{"formula": "K2SeI4", "sg": "I4/mmm", "xc": "GGA-PBEsol", "wavenumber of the lowest-lying optical phonon at the Brillouin zone centre (negative if imaginary) [cm-1]": 28.51, "mean high-frequency relative permittivity": 4.587, "polarization-averaged long-wavelength refractive index": 2.142}
{"formula": "Ca2Cu2BiAs", "sg": "P-6m2", "xc": "r²SCAN", "wavenumber of the lowest-lying optical phonon at the Brillouin zone centre (negative if imaginary) [cm-1]": 22.18}
{"formula": "orthorhombic LaTaO4", "case": "-3.6% biaxial strain parallel to (010)", "xc": "r²SCAN", "wavenumber of the lowest-lying optical phonon at the Brillouin zone centre (negative if imaginary) [cm-1]": 49.98, "mean high-frequency relative permittivity": 4.661, "polarization-averaged long-wavelength refractive index": 2.159, "lab value": "unstrained LaTaO4 (monoclinic P21/c): electronic permittivity = 4.63 (ceramic, 300 K, infrared reflectivity fit)"}
{"formula": "Mg3Al", "sg": "Fmmm", "xc": "r²SCAN", "a-axis length [Å]": 6.182, "b-axis lattice constant [Å]": 6.220, "unit-cell parameter c [Å]": 8.610, "mass per unit volume [g/cm^3]": 2.004, "mean distance to the closest neighbouring atom [Å]": 3.072, "mean Mg–neighbor distance (12 nearest neighbors) [Å]": 3.082}
{"formula": "PbAg2Se2", "sg": "I4/mmm", "xc": "GGA-PBEsol", "remark": "without LO-TO splitting", "top zone-centre optical mode [cm-1]": 167}
{"formula": "Be3Zn5S8", "sg": "P3m1", "xc": "GGA-PBEsol", "theoretical band gap [eV]": 2.71}
{"formula": "LaTaNi2Ge2", "sg": "P-3m1", "xc": "GGA-PBEsol", "wavenumber of the lowest-lying optical phonon at the Brillouin zone centre (negative if imaginary) [cm-1]": 100.3, "phonon resistivity ρ_ph perpendicular to c at T = 300 K [μΩ-cm]": 49.80, "phonon resistivity ρ_ph parallel to c at T = 300 K [μΩ-cm]": 88.62, "e-ph coupling constant": 0.551, "electron MFP at 300 K [nm]": 2.756}
{"formula": "Li2TlAsI6", "sg": "R-3", "case": "+1% strain applied along the [0001] axis", "xc": "WC", "theoretical band gap [eV]": 1.86}
{"formula": "ordered Ta0.5Nb0.5Pd2", "sg": "C2/m", "xc": "HSE", "theoretical band gap [eV]": 0.00}
{"formula": "W2IrNi", "sg": "Pmm2", "case": "+3% uniaxial strain along [100]", "xc": "HSE12s", "theoretical band gap [eV]": 0.00}
{"formula": "BaBi2ZrO6", "sg": "R-3", "case": "at 3 GPa", "xc": "PET-OMat-S (machine-learned potential)", "V/N [Å³ per atom]": 17.3}
{"formula": "MgLa2GeO6", "sg": "R-3", "case": "+1% uniaxial strain along [11-20]", "xc": "PBEsol+D3(BJ)", "V/N [Å³ per atom]": 11.5}
{"formula": "Ba2AuIn3", "sg": "Cm", "case": "+3% biaxial strain in the (001) plane", "xc": "optB86b-vdW", "theoretical band gap [eV]": 0.00}
{"formula": "Nb4AlC2P", "sg": "P-6m2", "xc": "r²SCAN", "electronic DOS in a window of about ±0.2 eV centered on the Fermi energy [states/eV per atom]": 0.369}
{"formula": "Lu2Ge2O7", "sg": "Fd-3m", "case": "in the Lu2Si2O7 lattice", "xc": "GGA-PBEsol", "static dielectric constant ε_0": 14.0}
{"formula": "Na3TeF", "sg": "Pm-3m", "case": "uniaxial [111] strain of +3.6%, laterally clamped", "xc": "SCAN0", "theoretical minimum direct energy gap [eV]": 4.355}
{"formula": "CoNi2Al3", "sg": "P4/mmm", "xc": "HSE", "electronic DOS in a window of about ±0.2 eV centered on the Fermi energy [states/eV per atom]": 0.244}
{"formula": "Mg2AlGaAs2O2", "sg": "Pc", "xc": "optPBE-vdW", "direction-averaged hole mass m_h (harmonic mean) [mₑ]": 1.697, "excess enthalpy over a mechanical mixture of Pca21 MgGaAsO and Pca21 MgAlAsO [meV atom⁻¹]": 0.401}
{"formula": "Zr2MnZn3", "sg": "R-3m", "xc": "optB86b-vdW", "remark": "doubtful: it includes the strain energy of another functional's geometry", "ΔH_f [eV atom⁻¹]": -0.23}
{"formula": "Nb6CN5", "sg": "P-31m", "xc": "SCAN+rVV10", "V/N [Å³ per atom]": 10.6}
{"formula": "HfW3Se7Te", "sg": "P3m1", "xc": "rVV10", "ΔH_f [eV atom⁻¹]": -0.51}
{"formula": "CaYS2", "sg": "P4/mmm", "xc": "PET-OMAD-S (machine-learned potential)", "ΔH_f [eV atom⁻¹]": -2.17}
{"formula": "orthorhombic tridymite (SiO2)", "sg": "C2221", "case": "-1% biaxial strain in the (100) plane", "xc": "non-SCC DFTB (tight binding)", "energy difference ΔE with respect to the unstrained lattice [meV atom⁻¹]": 0.824, "average in-plane stress (σ_xx + σ_yy)/2 (tensile > 0) [GPa]": -0.966}
{"formula": "Ti2WIn", "sg": "P4/mmm", "xc": "r²SCAN", "V/N [Å³ per atom]": 17.4}